DFT results

Within r2SCAN, TaNb₅N₆ (space group P6̄2m) is found to have a volume of 10.7 A^3/atom.
A sheet of SiSSe (two layers, parallel, Se over S) was studied in HSE06@PBE, where its calculated lowest direct band-gap energy E_dir equals 1.866 eV.
TiCoPtCu (space group Pmmm) was studied in SevenNet-l3i5 (machine-learned potential), where its formation enthalpy equals -0.43 eV per atom.
Within LDA, As₂FeGaO₆ (space group R3m) (remark: not the ground state) is found to have a maximum local spin moment of 4.082 μ_B.
NiPd (space group P4/nmm) (2 + 2 superlattice) was studied in PBEsol, where its magnetic moment per atom equals 0.45 μB per atom.
TaRuRhCo (space group Pmmm) was studied in PBEsol, where its volume equals 13.4 A^3/atom.
Within SCAN, K₂SeBr₆ (space group Fm3̄m) (remark: doubtful) is found to have a harmonic mean of the directional hole effective masses of 1.072 m0.
Within PBEsol, InMnO₃ (space group P6₃/mmc) (remark: not the ground state) is found to have a unit-cell edge length a of 3.366 angstrom, a c of 11.75 angstrom, a mass density of 6.273 g/cm³, an average nearest-neighbor distance ⟨dNN⟩ of 1.980 angstrom and a mean bond length at the Mn site for 5-fold coordination of 1.935 angstrom.
Within r2SCAN, an atomically thin sheet of Ga₂SeS (remark: doubtful) is found to have an ionization potential of 6.45 eV.
Cu₂CoSn (space group Cmcm) was studied in PBEsol (remark: doubtful), where its magnetic moment per atom equals 0.00 μB per atom.
Within HSE06, ZnHgSTe (space group P3m1) is found to have a calculated energy gap of 0.64 eV.
NbTe₄ (space group P4/mcc) was studied in rSCAN, where its calculated energy gap equals 0.00 eV. Measurements on it find a band gap of 0 eV (metallic, no gap).
Within rev-vdW-DF2, a sheet of CoCl2 is found to have a formation enthalpy of -0.63 eV per atom.
rock-salt BaSe was studied in r2SCANh, where its calculated energy gap equals 2.80 eV. Experiment gives it a band gap of 3.6 eV.
Within PBE+D3(BJ), BaSrCa₂N₂Cl₂ (space group R3m) (2 + 2 superlattice) is found to have an electron band mass of 1.08 m0.
Within optB86b-vdW, an atomically thin sheet of InSe is found to have an EA of 4.59 eV.
Within r2SCAN, CoPtSi2 (space group P4mm) (remark: doubtful) is found to have a N(E) within ~0.4 eV of EF of 0.450 states/eV per atom.
Ga6P5As (space group Cm) was studied in GFN1-xTB (tight binding), where its K0 equals 67 GPa.
KNaH₂O₂ (space group Pm) was studied in PBEsol, where its mean bond length at the K site for 15-fold coordination equals 2.918 angstrom.
PdPtAu₂ (space group P6̄m2) (1 + 1 superlattice) was studied in PET-OMat-S (machine-learned potential), where its formation enthalpy equals -0.01 eV per atom.
WMoCo₆ (space group P6̄m2) was studied in LDA, where its magnetic moment per atom equals 0.11 μB per atom.
Within PBEsol, Pd₂GeSi (space group Pmn2₁) is found to have a N(E) within ~0.4 eV of EF of 0.265 states/eV per atom.
NbMoSSe₃ (space group Pmm2) was studied in GFN1-xTB (tight binding), where its calculated energy gap equals 0.00 eV.
InGa₂AlAs₂P₂ (space group Pm) (2 + 2 superlattice) was studied in PBEsol, where its calculated energy gap equals 0.52 eV.
Cd₃ZnS₂TeSe (space group Pm) (3 + 3 superlattice) was studied in PBE, where its mass density equals 5.035 g/cm³, its average nearest-neighbor distance ⟨dNN⟩ equals 2.548 angstrom, its unit-cell edge length a equals 7.062 angstrom, its lattice parameter b equals 4.255 angstrom, its c equals 22.17 angstrom and its lattice angle β of the conventional cell equals 90.01 deg.
α-SnS was studied in LDA, where its harmonic mean of the directional hole effective masses equals 0.277 m0. When it is measured, the hole mass is 0.95 m_e (orthorhombic, density-of-states).
ZnCdHg₂S₄ (space group Pm) (1 + 1 superlattice) was studied in PBEsol (remark: doubtful: the gap is so narrow that the bands may be inverted), where its harmonic mean of the directional hole effective masses equals 0.127 m0.
Within PET-MAD-S 1.6+D3(BJ) (machine-learned potential), an atomically thin sheet of InGaSe₂ is found to have a formation enthalpy of -0.59 eV per atom.
Within r2SCAN+D3(BJ), an atomically thin sheet of SnSe₂ (two layers, turned 180°, Se over Se) is found to have an adhesion energy between the two layers of 0.167 J/m^2.
Within PBEsol, C15 HfCo₂ (space group Fd3̄m) is found to have a magnetic moment per atom of 0.40 μB per atom.
ZrTiSi₂ (space group Pmn2₁) was studied in PBEsol, where its unit-cell edge length a equals 3.702 angstrom, its lattice parameter b equals 6.696 angstrom, its c equals 5.140 angstrom, its mass density equals 5.090 g/cm³, its average nearest-neighbor distance ⟨dNN⟩ equals 2.526 angstrom and its mean bond length at the Ti site for 7-fold coordination equals 2.631 angstrom.
A sheet of SnS2 (two layers, turned 180°, S over Sn) was studied in PBEsol+D3, where its calculated energy gap equals 1.38 eV.